Simulation summary

According to HSE06 hybrid DFT, Ga3Te2Se (Cmcm) has a computed bandgap energy of 1.40 eV. Measurements on Ga3Te2Se (alloy, C2/m) find a band gap of 1.78 eV (nanostructure, room-temperature photoluminescence).
According to HSE06 hybrid DFT, CdF2 (cadmium fluoride) (P42/mnm) has a computed minimum direct band gap of 4.97 eV. In the lab, CdF2 (Fm-3m) shows a smallest direct gap of 8.7 eV.
According to r2SCAN meta-GGA, the (10-10) surface plane of CaIr2P2 (calcium iridium phosphide) (P3221) (remark: may be polar) has a surface energy of 1.36 J/m2.
At the r2SCAN meta-GGA level, TiVB3 (titanium vanadium boride) (Cmcm) (species: O2) shows an energy released on O2 uptake of 8.01 eV per molecule and a gravimetric O2 uptake in the first step of 4.1 %.
According to r2SCAN meta-GGA, Y7Ga16Sb (yttrium gallium antimonide) (Cm) has a modulus of elasticity in shear of 44 GPa and a Young's modulus E of 109 GPa.
According to HSE06 hybrid DFT, TiNa4TeSe3 (P21) has a computed minimum direct band gap of 2.46 eV and a computed Eg (with SOC) of 2.43 eV.
According to r2SCAN meta-GGA, the Sc-Nb-Ga-Al compound Sc2Nb5Ga3Al20 (Cmmm) has a cell volume per atom of 16.1 Å3/atom.
According to the study of doping limits (r2SCAN, against HSE06's band edges), Tl2SrTe2 (R-3m) has a Fermi-level limit for hole doping, measured upward from the top of the valence band of -0.89 eV and a CBM energy minus n-type Fermi-level pinning energy of 1.01 eV.
According to r2SCAN meta-GGA, CdAg2SiS4 (I-4) has a density of 4.50 g cm⁻³, an E_compound − E_competing phases of -10 meV atom⁻¹ and a cohesive energy of the solid of 3.49 eV/atom.
At the r2SCAN meta-GGA level, NiThN2 (nickel thorium nitride) (P4/mmm) shows a density of 10.46 g cm⁻³, an E_compound − E_competing phases of 30 meV atom⁻¹, a cohesive energy of the solid of 6.11 eV/atom and a D(EF) of 0.31 per eV per atom.
At the r2SCAN meta-GGA level, BaSc2Se4 (barium scandium selenide) (Pnma) shows a cell volume per atom of 26.0 Å3/atom.
At the r2SCAN meta-GGA level, the (010) surface plane of Ni-Pt-Zn-Ga compound Ni2Pt7Zn7Ga2 (Cmmm) (treated as non-magnetic) shows an E_vac − EF of 4.75 eV.
According to r2SCAN+rVV10, Ba3Pd2Te (Cmmm) has a density of 5.73 g cm⁻³, an E_compound − E_competing phases of 140 meV atom⁻¹, a cohesive energy of the solid of 3.95 eV/atom and a D(EF) of 0.18 per eV per atom.
At the HSE06 hybrid DFT level, RaHf3V8O24 (radium hafnium vanadium oxide) (P-1) shows a computed bandgap energy of 2.57 eV.
At the r2SCAN+rVV10, against HSE06's band edges level, substitutional phosphorus on the sulfur site (P_S) in ZnBeS2 (zinc beryllium sulfide) (Pna21) shows an acceptor level above the VBM of 1.22 eV, a distance of the deepest charge transition level from the closer band edge of 1.22 eV, a peak position of the acceptor luminescence band of 3.01 eV and a classical capture barrier height in the configuration coordinate diagram of 5.12 eV.
According to the study of a defect (r2SCAN+rVV10, against HSE06's band edges), interstitial H in KNa2Sb (Fm-3m) has a formation energy of the defect with the Fermi level at mid-gap, under growth conditions that favour it of 1.59 eV.